Task: estimate the HSE result for InAl2BN4 in P-42m, #111.
Answer: calculated bandgap 3.34 eV

Task: estimate the GAM result for ScNiCoIn in F-43m, #216 (at the lattice parameters of ScIrCoIn).
Answer: calculated bandgap 0.00 eV

Task: estimate the GGA-PBEsol result for Au6InSn in P-6m2, #187.
Answer: calculated bandgap 0.00 eV

Q: What does DD-RSH-CAM give for MgHgZn2S4 in R3m, #160 (-2.4% equibiaxial strain in (0001))?
A: The calculated bandgap is 2.42 eV.

Q: What does RS-DDH give for Na2LiRhH6 in P-3m1, #164 (+0.8% equibiaxial strain in (0001))?
A: The calculated bandgap is 5.43 eV.

Q: What does HSE12 give for InGa4N3As2 in R3m, #160?
A: The calculated bandgap is 0.00 eV.

Task: estimate the HSE result for MgLa4Cu in P4/mmm, #123.
Answer: calculated bandgap 0.00 eV

Experimentally, unstrained Ag2CdSiS4 (Pmn21) has a band gap of 2.56 eV (powder, diffuse reflectance).
Q: What does v2-sregTM give for wurtz-stannite Ag2CdSiS4 (-1.2% equibiaxial strain in (010))?
A: The calculated bandgap is 1.29 eV.